Simulation summary

Formula; Space group; Case; Method; Result; measured
ZnTe with P impurities at 10^17.5 cm⁻³, grown at 500 °C under conditions corresponding to 0.6 on a scale from anion-poor (0) to anion-rich (1); -; -; HSE (33% exact exchange) defect energies in mass action; "log10 of the holes per cm³ 17.42; supersaturation 0.00922 eV"; -
hexagonal La3CuGeS7(10-10) slab; P63, no. 173; -; r²SCAN; ionization energy 5.7 eV; -
rhombohedral SrMo2N3(0001) slab; R3m, no. 160; alternative termination; r²SCAN+rVV10; surface energy 3.2 J/m2; -
InAs with 47% GaAs, doped with 10^19.3 cm⁻³ Zn, grown at 600 °C with anion share 0.85 and 10^−1 bar of hydrogen, annealed at 400 °C; -; -; HSE (33% exact exchange) with PBEsol spin-orbit shift; acceptor level 0.0198 eV; -
L12 Zr3Al; -; -; r²SCAN; energy of formation -0.3 eV/atom; -
tetragonal LiYO2; -; -; r²SCAN; "density 4.16 g/cm³; energy above competing phases 30 meV/atom; cohesive energy 5.98 eV/atom"; LiYO2 (phase not stated): density = 4.12 g/cm³
cubic K3Al2As3; F-43m, no. 216; -; r²SCAN+rVV10; volume 39 Å³/atom; K3Al2As3 (P21/m): volume = 27.73 Å³/atom (293 K, diffraction)
hexagonal BaCu3Zn2; P6/mmm, no. 191; -; r²SCAN; energy of formation -0.1 eV/atom; -